{"compound": "KPbCo2Cl8", "space_group": "R-3", "method": "r²SCAN+U+rVV10", "atomic volume [Å3/atom]": 26}
{"compound": "CaMgMnO₄F", "space_group": "C2/c", "method": "r²SCAN+U", "atomic volume [Å3/atom]": 12}
{"compound": "K₂LiAlBi₂", "space_group": "Ibam", "method": "r²SCAN+rVV10", "atomic volume [Å3/atom]": 31}
{"compound": "In3UI7", "space_group": "P1", "method": "r²SCAN+U", "atomic volume [Å3/atom]": 45}
{"compound": "La3RhIrPdSn3", "space_group": "P-6", "method": "DFT (r2SCAN)", "atomic volume [Å3/atom]": 23}
{"compound": "La₆MgSn", "space_group": "P4/mmm", "method": "DFT (r2SCAN)", "atomic volume [Å3/atom]": 33}
{"compound": "KPuVBr6", "space_group": "P-31c", "method": "r²SCAN+U", "atomic volume [Å3/atom]": 35}
{"compound": "CdHF", "space_group": "Fmmm", "method": "r²SCAN+rVV10", "atomic volume [Å3/atom]": 14}
{"compound": "Sc2Rh2Zn", "space_group": "C2/c", "method": "DFT (r2SCAN)", "atomic volume [Å3/atom]": 17}
{"compound": "Cs₃KAs₂O₅", "space_group": "Cm", "method": "DFT (r2SCAN)", "atomic volume [Å3/atom]": 24}
{"compound": "BiAsO₄", "space_group": "Pmn2₁", "observed": "BiAsO4 (P21/c): volume = 13.35 Å³/atom (diffraction)", "method": "DFT (r2SCAN)", "atomic volume [Å3/atom]": 15}
{"compound": "Fr₂CuCr₄O₁₄·2H₂O", "space_group": "P1̄", "method": "r²SCAN+U", "atomic volume [Å3/atom]": 15}
{"compound": "Y₃Ni₁₁Ge₄", "space_group": "P6₃/mmc", "method": "DFT (r2SCAN)", "atomic volume [Å3/atom]": 14}
{"compound": "Na₂CaLuF₈", "space_group": "I4̄m2", "method": "DFT (r2SCAN)", "atomic volume [Å3/atom]": 13}
{"compound": "YAg₃", "space_group": "Pm3̄n", "method": "DFT (r2SCAN)", "atomic volume [Å3/atom]": 20}
{"compound": "Mg₈InSn₄", "space_group": "Pm3̄m", "method": "DFT (r2SCAN)", "atomic volume [Å3/atom]": 25}
{"compound": "Pd₇Pt₂", "space_group": "P3̄1m", "method": "DFT (r2SCAN)", "atomic volume [Å3/atom]": 15}
{"compound": "CsCdInBr6", "space_group": "P312", "method": "r²SCAN+rVV10", "atomic volume [Å3/atom]": 38}
{"compound": "NaMgFe(SO₄)₃", "space_group": "R3̄", "method": "r²SCAN+U", "atomic volume [Å3/atom]": 13}
{"compound": "ZrRhCu", "space_group": "Imm2", "method": "DFT (r2SCAN)", "atomic volume [Å3/atom]": 16}
{"compound": "Y₆Au₅Ga", "space_group": "Immm", "method": "DFT (r2SCAN)", "atomic volume [Å3/atom]": 23}
{"compound": "La₂RhSi", "space_group": "P2₁/m", "method": "DFT (r2SCAN)", "atomic volume [Å3/atom]": 25}
{"compound": "RuBi₄Cl₂", "space_group": "I4/m", "method": "r²SCAN+rVV10", "atomic volume [Å3/atom]": 30}
{"compound": "Rb₂K₄Au₂O", "space_group": "I4/mmm", "method": "DFT (r2SCAN)", "atomic volume [Å3/atom]": 36}